{"compound": "TiPdIn", "space_group": "Cmcm", "method": "AM05", "N(E) within ~0.2 eV of EF [states/eV per atom]": 0.866, "spin polarisation in the vicinity of the Fermi level [%]": -10.23, "maximum spin magnetic moment on a single atom [Bohr magnetons]": 0.325}
{"compound": "Co2B", "space_group": "#140", "system": "under biaxial strain of +1.6% in the (001) plane", "method": "hybrid DFT (HSE06)", "N(E) within ~0.2 eV of EF [states/eV per atom]": 0.259, "spin polarisation in the vicinity of the Fermi level [%]": -10.01, "maximum spin magnetic moment on a single atom [Bohr magnetons]": 1.730, "E(ε) − E(0) [meV per atom]": 4.055, "mean in-plane stress σ∥ (positive = tensile) [GPa]": 4.409, "experiment": "unstrained Co2B (tetragonal CuAl2-type, I4/mcm): ordered moment = 0.8 μB (for Co)"}
{"compound": "RuNiPt2", "space_group": "Fm-3m", "system": "on the lattice of RuNiAl2", "method": "DFT (PBEsol)", "N(E) within ~0.2 eV of EF [states/eV per atom]": 1.235, "average Fermi velocity [10⁵ m/s]": 2.897, "spin polarisation in the vicinity of the Fermi level [%]": -15.01, "single-crystal elastic constant C11 [GPa]": 277.3, "single-crystal elastic constant C12 [GPa]": 520.5, "single-crystal elastic constant C44 [GPa]": 194.2}
{"compound": "Zr2NbAu", "space_group": "#123", "method": "DFT (r2SCAN)", "N(E) within ~0.2 eV of EF [states/eV per atom]": 0.973}
{"compound": "BaSrCaFeSe6", "space_group": "#216", "method": "DFT (PBEsol)", "N(E) within ~0.2 eV of EF [states/eV per atom]": 0.789, "spin polarisation in the vicinity of the Fermi level [%]": -42.17, "maximum spin magnetic moment on a single atom [Bohr magnetons]": 1.872}
{"compound": "TiTaWMo", "space_group": "#6", "method": "DFT (LDA)", "N(E) within ~0.2 eV of EF [states/eV per atom]": 1.010, "average Fermi velocity [10⁵ m/s]": 4.113}
{"compound": "FeB-type TiSi", "system": "under biaxial strain of -0.5% in the (001) plane", "method": "hybrid DFT (HSE06)", "N(E) within ~0.2 eV of EF [states/eV per atom]": 0.178, "E(ε) − E(0) [meV per atom]": 0.762, "mean in-plane stress σ∥ (positive = tensile) [GPa]": -1.789}
{"compound": "NbZr2TiN2", "space_group": "#38", "method": "DFT (PBEsol)", "N(E) within ~0.2 eV of EF [states/eV per atom]": 0.462, "ħω_p (directional average) [eV]": 3.671, "direction-averaged ρλ [10⁻¹⁶ Ω m²]": 15.24}
{"compound": "Pd8Te", "space_group": "I4/mmm", "system": "+1% uniaxial strain along [001]", "method": "r²SCAN+SOC", "N(E) within ~0.2 eV of EF [states/eV per atom]": 0.965}
{"compound": "Pt2Mo-type MoNi2", "space_group": "Immm", "system": "-4.5% biaxial strain in the (001) plane, other dimensions held", "method": "DFT (r2SCAN)", "N(E) within ~0.2 eV of EF [states/eV per atom]": 0.587, "average Fermi velocity [10⁵ m/s]": 4.291, "E(ε) − E(0) [meV per atom]": 101.2, "mean in-plane stress σ∥ (positive = tensile) [GPa]": -33.43}
{"compound": "In2B3P3As2", "space_group": "#160", "method": "rev-vdW-DF2", "N(E) within ~0.2 eV of EF [states/eV per atom]": 0.284}
{"compound": "face-centered cubic Ir", "method": "DFT (r2SCAN)", "N(E) within ~0.2 eV of EF [states/eV per atom]": 0.878, "average Fermi velocity [10⁵ m/s]": 8.159, "ħω_p (directional average) [eV]": 10.78, "direction-averaged ρλ [10⁻¹⁶ Ω m²]": 3.738, "experiment": "Ir (Fm-3m): product of resistivity and mean free path = 3.8 10⁻¹⁶ Ω m² (film, 295 K, by Fuchs' model, Fuchs-Sondheimer fit of resistivity against thickness)"}